Calculated properties

According to PET-OMAD-S (machine-learned potential), ordered Mg0.5Cd0.5S0.5Te0.5 [#156] (+2% biaxial strain in the (0001) plane) has a lowest optical phonon frequency at Γ (imaginary shown as negative) of 38.60 cm^-1.
At the DFT-PBE level, BaSrTiZrO6 [F-43m] shows an effective mass of electrons of 0.60 m_e.
At the DFT (LDA) level, HfSSe [#164] (P-3m1 order with 12% unlike pairs) (remark: doubtful: it includes the strain energy of another functional's geometry) shows a formation energy from the elements of -1.52 eV per atom.
At the PET-OMat-S (machine-learned potential) level, cubic barium fluoride [#225] shows a lowest optical phonon frequency at Γ (imaginary shown as negative) of 172.0 cm^-1.
According to WC, Pd4Al3Pb [#146] has a near-Fermi-level density of states (DOS, window half-width ≈ 0.2 eV) of 0.208 states/eV per atom.
According to DFT-PBEsol, potassium tetrabromopalladate(II) [#123] (remark: without LO-TO splitting) has an ω_max(Γ) of 258 cm^-1. In the lab, it shows a highest zone-centre phonon of 254 cm⁻¹ (powder, far-infrared spectrum).
At the DFT-PBEsol level, BaTaO3 [#221] shows a longitudinal wave velocity of the polycrystalline aggregate of 6.067 km s⁻¹, an aggregate shear-wave velocity V_S of 3.352 km s⁻¹ and a θ_D from the mean sound velocity of 465.9 K.
According to PET-OMat-S (machine-learned potential), CoPt2Cu [#187] (remark: without LO-TO splitting) has an ω_max(Γ) of 239 cm^-1.
According to DFT-PBE, ZnGeAs2 [R3m] has a cell volume per atom of 23.7 Å^3/atom. When ZnGeAs2 (I-42d) is measured, the volume is 22.40 Å³/atom (diffraction).
According to WC, CoRu [#129] has a near-Fermi-level density of states (DOS, window half-width ≈ 0.2 eV) of 1.317 states/eV per atom, an avg. Fermi velocity v_F of 3.756 10⁵ m/s, a degree of spin polarisation around E_F of -12.00 % and a max. atomic spin moment m_s of 1.235 Bohr magnetons.
According to DFT-PBE, ordered TiSi0.75Ge0.25 [#10] (+1% biaxial strain in the (001) plane) has a cell volume per atom of 15.3 Å^3/atom.
According to HSE06@PBE, ordered Hf0.5Zr0.5O2 [#11] (+1% uniaxial strain along [100]) has a calculated band gap of 6.32 eV.
According to DFT-PBEsol, ordered Si0.5Ge0.5 [#44] (-0.8% uniaxial strain along [100]) has an effective mass of electrons of 0.25 m_e.
According to PET-OMat-S (machine-learned potential), BaPd2P2 [P4/mmm] (remark: without LO-TO splitting) has an ω_max(Γ) of 292 cm^-1.
According to DFT (LDA), Ta3SbO10 [#25] has an orientationally averaged effective hole mass (harmonic average) of 1.912 m_e.
At the DFT-PBE level, ordered InP0.5As0.25Sb0.25 [#38] shows a calculated band gap of 0.00 eV.
According to DFT-PBEsol, MgCdZnO3 [#8] (Cm order with 50% unlike pairs) has a cell volume per atom of 13.3 Å^3/atom.
At the PET-OMat-S (machine-learned potential) level, PdNiSn2 [#31] shows a bulk elastic modulus of 99 GPa.
According to EAM (force field), Pd3Fe [#12] has a G_VRH of 55.66 GPa, a Young's modulus (Voigt–Reuss–Hill average) of 152.5 GPa, a Hill-averaged Poisson ratio of 0.370, a longitudinal wave velocity of the polycrystalline aggregate of 4.920 km s⁻¹, an aggregate shear-wave velocity V_S of 2.236 km s⁻¹ and a θ_D from the mean sound velocity of 311.5 K.
At the rev-vdW-DF2 level, aluminum thiophosphate [#23] (+1.6% biaxial strain in the (001) plane) shows a cell volume per atom of 24.4 Å^3/atom. Experimentally, unstrained AlPS4 (P222) has a volume of 23.99 Å³/atom (diffraction).
At the DFT-PBEsol level, Sr2CaF6 [#71] (+1.2% biaxial strain in the (001) plane) (remark: without LO-TO splitting) shows an ω_max(Γ) of 338 cm^-1.
According to HSE06@PBE, a sheet of CdI2 has an E_vac − E_CBM of 3.47 eV.
At the r2SCAN+rVV10 level, Ga2PN [#115] shows a calculated band gap of 0.00 eV.
At the GFN1-xTB (tight binding) level, NbW2MoSe8 [P-6m2] (remark: doubtful: it relaxed to a cell whose proportions differ from the given one's by over 8%) shows a near-Fermi-level density of states (DOS, window half-width ≈ 0.4 eV) of 0.278 states/eV per atom, a G_VRH of 26.36 GPa, a Young's modulus (Voigt–Reuss–Hill average) of 67.57 GPa, a C11 of 143.6 GPa, a C12 of 27.77 GPa and a C13 of 13.20 GPa.
According to rSCAN, LiV2O4 [Fd-3m] (+1.5% biaxial strain in the (001) plane) has a net spin moment of 0.43 Bohr magnetons per atom.
According to DFT (r2SCAN), Li2PtMnF7 [Imma] has a max. atomic spin moment m_s of 4.590 Bohr magnetons.
According to DFT-PBEsol, ordered MnGa0.6Al0.4 [#12] (remark: doubtful: it includes the strain energy of another functional's geometry) has a formation energy from the elements of -0.18 eV per atom.
At the LDA (VWN) level, NiGeAs [#216] shows a near-Fermi-level density of states (DOS, window half-width ≈ 0.2 eV) of 0.571 states/eV per atom and an avg. Fermi velocity v_F of 6.277 10⁵ m/s.
According to DFT (LDA), ordered Zr0.5Ti0.5O2 [#65] (+3.6% biaxial strain in the (001) plane) has a calculated band gap of 2.09 eV. In the lab, unstrained Zr0.5Ti0.5O2 (alloy, Pbcn) shows a band gap of 3.65 eV (diffuse reflectance at room temperature).
At the DFT-PBE level, Mg4AuBi2Sb3 [Pm] (+1.2% uniaxial strain along [100]) (remark: doubtful) shows a near-Fermi-level density of states (DOS, window half-width ≈ 0.2 eV) of 0.094 states/eV per atom.
According to DFT (r2SCAN), NiPt [P-6m2] has a formation energy from the elements of -0.04 eV per atom. When NiPt (P4/mmm) is measured, the formation enthalpy is -19 kJ/mol (298 K, calorimetry).
According to PW91, high-temperature clinoenstatite (magnesium metasilicate) [#15] (+3% biaxial strain in the (001) plane) has a cell volume per atom of 11.6 Å^3/atom. When unstrained MgSiO3 (Pbca) is measured, the volume is 10.42 Å³/atom (diffraction).